According to MACE-MPA-0 (machine-learned potential), orthorhombic TiReB [Fmmm] (remark: without LO-TO splitting) has a highest-frequency Γ mode without LO–TO splitting of 443 cm^-1.

At the AM05 level, gamma-TiCu [P4/nmm] (-0.8% strain applied along the [100] axis) shows a density of states within about 0.2 eV of the Fermi energy of 0.625 states/eV per atom and a mean magnitude of the group velocity on the Fermi surface of 3.800 10⁵ m/s.

At the rev-vdW-DF2 level, Sn4C3Ge [Amm2] shows a density of states within about 0.2 eV of the Fermi energy of 0.076 states/eV per atom.

According to LDA, CuTaS3 [Amm2] has a density of states within about 0.2 eV of the Fermi energy of 0.411 states/eV per atom.

According to r²SCAN+D3(BJ), CuPt-ordered InGaAs2 [R3m] (+3% biaxial strain in the (0001) plane) has a ΔE vs. the undeformed cell of 18.52 meV atom⁻¹ and a mean in-plane stress σ$_{∥}$ (positive = tensile) of 3.761 GPa.

At the SevenNet-0 (machine-learned potential) level, cubic CuAgO [F$\bar{4}$3m] shows a volume of 13.7 A^3/atom.

According to rVV10, orthorhombic Pb$_{3}$HfSn$_{2}$S$_{9}$ [Cmmm] (remark: doubtful: it includes the strain energy of another functional's geometry) has a ΔH$_{f}$ of -0.54 eV atom⁻¹.

At the optB88-vdW level, hexagonal WMoS$_{4}$ [P$\bar{6}$m2] (-3% biaxial strain parallel to (0001)) shows a harmonic mean of the directional hole effective masses of 0.842 m_0.

At the LDA level, rutile SnO$_{2}$ (remark: without LO-TO splitting) shows a highest-frequency Γ mode without LO–TO splitting of 742 cm^-1. In experiments on it, the highest zone-centre phonon is 773 cm⁻¹ (rutile (cassiterite), Raman).

At the HSE06@PBE level, berndtite (SnS$_{2}$) [P$\bar{3}$m1] (sheared by +2.25% between the [11$\bar{2}$0] and [0001] axes) (remark: doubtful: the k-points may have missed a band edge, or a crossing of bands) shows a theoretical E$_{gap}$ of 2.04 eV. Experiment gives unstrained SnS2 (P-3m1) a band gap of 2.31 eV.

At the HSE06@PBE level, a 2D sheet of CdI$_{2}$ (biaxial strain ε$_{∥}$ = +3%) shows a theoretical direct gap E$_{g}$,dir of 3.625 eV.

According to PBEsol, trigonal SnSi$_{5}$C$_{6}$ [P3m1] (-3% strain applied along the [1$\bar{1}$00] axis) has a mean strain normal to the load axis of 0.524 %.